Simulation summary

Calculations on InBPAs (Pmm2) with PW91 yield a volume of 19.3 Å³ per atom.

Calculations on Ba7FePt2O12 (R32) with r2SCAN meta-GGA yield a magnetic moment per atom of 0.18 μB/atom.

Calculations on Cu3Zn2S5 (I4/mmm) with SevenNet-l3i5 (machine-learned potential) yield a lowest optical phonon frequency at Γ (imaginary shown as negative) of 43.71 cm⁻¹.

With revPBE, we obtain for Ba2AgAuSb2 (P-6m2) (remark: doubtful) a density of states within about 0.2 eV of the Fermi energy of 0.057 states/eV per atom.

Calculations on Co2NiZn7O10 (P3m1) with PBE+U yield a volume of 12.4 Å³ per atom.

Calculations on HfVTi2O8 (Cmm2) with HSEsol yield a magnetic moment per atom of 0.08 μB/atom.

With DFT (PBE), we obtain for Sr2BiTaO6 (P4/mmm) (12 GPa) a volume of 14.4 Å³ per atom.

With DFT (PBE), we obtain for InCu7O4 (P2/m) (remark: doubtful: the gap is so narrow that the bands may be inverted) an electron effective mass of 0.20 m_e.

With DFT (PBEsol), we obtain for InAlO2 (R-3m) (at the lattice parameters of HgAlO2) a mean distance to the closest neighbouring atom of 2.147 Å and an average of the 12 shortest interatomic distances from the In site of 2.832 Å.

Calculations on infinite-layer CaCoO2 (P4/mmm) with DFT (PBE) yield a density of states within about 0.2 eV of the Fermi energy of 0.747 states/eV per atom, a ⟨vF⟩ of 2.682 10⁵ m/s, a spin polarisation in the vicinity of the Fermi level of -72.35 % and a largest atomic spin magnetic moment of 1.459 μ_B.

Calculations on GeSb2Se4 (I-4m2) with DFT (PBE) yield a calculated electronic band gap of 0.00 eV.

With MACE-MPA-0 (machine-learned potential), we obtain for Ti2NbCN2 (P3m1) a VRH shear modulus G of 161.7 GPa, a VRH Young's modulus of 406.6 GPa, an elastic tensor component C11 of 480.4 GPa, an elastic tensor component C12 of 169.5 GPa, an elastic tensor component C13 of 191.6 GPa and an elastic tensor component C33 of 447.0 GPa.

Calculations on KHfPBr2 (P-6m2) with DFT (PBEsol) yield an elastic tensor component C33 of 69.14 GPa, an elastic tensor component C44 of 18.11 GPa, a Poisson's ratio (Voigt–Reuss–Hill average) of 0.414 and a hole effective mass (harmonic mean over directions) of 1.127 m_e.

Calculations on c-BP (-4.5% uniaxial deformation along [111], cell otherwise fixed) with GFN1-xTB (tight binding) yield an elastic strain energy of 30.53 meV atom⁻¹ and an axial stress under uniaxial loading (tensile positive) of -18.84 GPa.

With r2SCAN meta-GGA, we obtain for Al3P2As (Pmm2) a hole effective mass (harmonic mean over directions) of 0.426 m_e and a ΔE relative to the Pmn21 configuration of 0.597 meV atom⁻¹.

With DFT (PBE), we obtain for BaCdOSe (Pm) (at the lattice parameters of BaHgOSe) a mean distance to the closest neighbouring atom of 2.447 Å.

With DFT (PBEsol), we obtain for SrAg4PBi (R3m) a crystal density of 8.411 g/cc, a mean distance to the closest neighbouring atom of 2.764 Å, a lattice constant a of 4.581 Å, a c-axis length of 24.74 Å and an average of the 10 shortest interatomic distances from the P site of 2.927 Å.

With DFT (PBE), we obtain for Ni2B (I4/mcm) a calculated electronic band gap of 0.00 eV. When it is measured, the band gap is 0 eV (metallic, no gap).

Calculations on TaB2 (P6_3/mmc) with SevenNet-0 (machine-learned potential) yield a lowest optical phonon frequency at Γ (imaginary shown as negative) of 51.17 cm⁻¹.

With MACE-MPA-0+D3(BJ) (machine-learned potential), we obtain for LaSc2BiO6 (R3) a VRH shear modulus G of 60.63 GPa, a VRH Young's modulus of 154.5 GPa, an elastic tensor component C11 of 254.4 GPa, an elastic tensor component C12 of 124.2 GPa, an elastic tensor component C13 of 65.40 GPa and an elastic tensor component C33 of 117.2 GPa.

Calculations on an ultrathin sheet of WTe2 (in-plane εxx = εyy = -0.5%) with DFT (PBE) yield an ionisation energy of 4.63 eV.

With revPBE, we obtain for GaAl6P7 (R3m) a heat of formation of -0.62 eV/atom.

With PBE+U, we obtain for Ge3SnTi2O9 (P4/mmm) an electron effective mass of 0.30 m_e.

Calculations on Ga4AsSb3 (Cm) with r2SCAN meta-GGA yield a lattice constant a of 14.10 Å, a cell parameter along the b axis of 4.263 Å, a c-axis length of 7.371 Å, a crystal density of 5.475 g/cc, a mean distance to the closest neighbouring atom of 2.557 Å and a cell angle beta (conventional cell) of 100.1 degrees.

Calculations on AgAl (P-6m2) (+1.6% biaxial strain in the (0001) plane) with PW91 yield a volume of 17.5 Å³ per atom. As measured, unstrained AgAl (R-3m) has a volume of 17.18 Å³/atom (diffraction).

With PET-OMat-S (machine-learned potential), we obtain for NbW6 (Fmmm) (uniaxially strained by -0.5% along [001]) an elastic strain energy of 0.423 meV atom⁻¹ and an axial stress under uniaxial loading (tensile positive) of -1.593 GPa.

Calculations on Zn2GeSiN4 (Pc) (-1.5% uniaxial strain along [001]) with HSE06@PBE yield a calculated electronic band gap of 3.97 eV.

Calculations on Ti3AlN (Pm-3m) (uniaxially strained by -3% along [110]) with DFT (PBE) yield a volume of 14.0 Å³ per atom.

Calculations on a sheet of WMoSe4 (+1% biaxial strain in its plane) with HSE06@PBE yield an electron affinity χ of 3.58 eV.

With SevenNet-l3i5 (machine-learned potential), we obtain for In2O3 (P-4m2) a heat of formation of -1.24 eV/atom. When In2O3 (Ia-3) is measured, the formation enthalpy is -222.47 kcal/mol (298 K).

Calculations on Bi2Te2Se (R3m) (uniaxially strained by +1.6% along [1-100]) with PBE+D3(BJ) yield a lattice constant a of 4.356 Å, a c-axis length of 29.32 Å, a crystal density of 7.854 g/cc, a mean distance to the closest neighbouring atom of 3.025 Å, a smallest first-neighbour distance of bismuth of 2.909 Å and a maximum first-shell bond length around bismuth of 3.273 Å. In experiments on unstrained Bi2Te2Se (kawazulite, R-3m), the density is 7.5 g/cm³.

With DFT (PBE), we obtain for NbCr2TiP4 (Pm) (6 GPa) a magnetic moment per atom of 0.49 μB/atom.